DFT-PBEsol run on GaAuYLi [F-43m] finished: cell volume per atom = 19 Å³/atom
SCAN+rVV10 run on BiScSb2Te6 [R3m] finished: cell volume per atom = 32 Å³/atom
DFT-PBEsol run on Zr2S [P63/mmc], uniaxial strain ε = -1.5% along [0001] finished: cell volume per atom = 20 Å³/atom
PET-OMat-S (machine-learned potential) run on ordered Cd0.6Zn0.4Se0.4Te0.6 [Imm2], (010) biaxial strain, ε = -1% finished: cell volume per atom = 30 Å³/atom
HSE12 run on W3Zn2CdMg6 [Fmmm] finished: cell volume per atom = 17 Å³/atom
HSE06+D3(BJ) run on 2H-tantalum disulfide [P63/mmc] finished: cell volume per atom = 18 Å³/atom [measured: volume = 19.18 Å³/atom (diffraction)]
DFT-PBEsol run on AgLaO3 [Ama2] finished: cell volume per atom = 15 Å³/atom
HISS run on ordered Fe3Al0.5Ga0.5Ge2 [Immm] (remark: doubtful) finished: cell volume per atom = 16 Å³/atom
rigid-ion Morse (force field) run on Zn3Mg4O7 [I4/mmm] finished: cell volume per atom = 9 Å³/atom
DFT-r2SCAN run on ZnSrBa2 [P4mm] finished: cell volume per atom = 47 Å³/atom
DFT-r2SCAN run on Bi2CsF7 [Cmmm], uniaxial strain ε = +0.75% along [001] finished: cell volume per atom = 20 Å³/atom
DFT-PBEsol run on Sr3PCl3 [Pm-3m] finished: cell volume per atom = 30 Å³/atom
vdW-DF2 run on lithium metathioborate [I-42d] finished: cell volume per atom = 15 Å³/atom
r2SCAN+D3(BJ) run on TiNaK2OF5 [I4mm] finished: cell volume per atom = 14 Å³/atom
AM05 run on InAuTi4C2 [P-6m2] finished: cell volume per atom = 14 Å³/atom
DFT (LDA) run on bismuth sulfobromide [P21/m] finished: cell volume per atom = 28 Å³/atom [measured: BiSBr (Pnma): volume = 26.00 Å³/atom (diffraction)]
DFT-r2SCAN run on TiAu4Al3 [P4/mmm] finished: cell volume per atom = 16 Å³/atom
DFT-PBEsol run on tetragonal platinum(II) sulfide finished: cell volume per atom = 18 Å³/atom [measured: volume = 18.36 Å³/atom (diffraction)]
DFT-r2SCAN run on VTiCN [P4/nmm] finished: cell volume per atom = 9 Å³/atom
DFT-HSE06 run on MgP4 [P21/c] finished: cell volume per atom = 20 Å³/atom [measured: volume = 19.46 Å³/atom (diffraction)]
PET-OMAD-S (machine-learned potential) run on TiSi3O8 [C2/m] finished: cell volume per atom = 8 Å³/atom
DFT-HSE06 run on Pd2AlGa [P4/mmm] finished: cell volume per atom = 14 Å³/atom
HSE12 run on NiPt2Co [P2/m], (001) biaxial strain, ε = +1.2% finished: cell volume per atom = 14 Å³/atom
GFN1-xTB (tight binding) run on chalcopyrite InGaP2 [I-42d] finished: cell volume per atom = 24 Å³/atom
r2SCAN+rVV10 run on NiCoV10 [C2/m] finished: cell volume per atom = 13 Å³/atom
r2SCAN+D3(BJ) run on Nb3SeS8 [C2/m] finished: cell volume per atom = 20 Å³/atom
DFT-HSE06 run on InCoSi [P21/m] finished: cell volume per atom = 15 Å³/atom
r2SCAN+D3(BJ) run on SrZnAgSn2 [I-4m2] finished: cell volume per atom = 25 Å³/atom
DFT-r2SCAN run on Sn2Al3ZnCa3 [P-62m] finished: cell volume per atom = 23 Å³/atom
MACE-MPA-0 (machine-learned potential) run on PtNi3O6 [R3], +1% biaxial strain in the (0001) plane finished: cell volume per atom = 10 Å³/atom
TM run on YMgNO [P4/mmm] finished: cell volume per atom = 13 Å³/atom
DFT-PBEsol run on Ba2BiSbO6 [R-3] finished: cell volume per atom = 16 Å³/atom [measured: volume = 15.66 Å³/atom (diffraction)]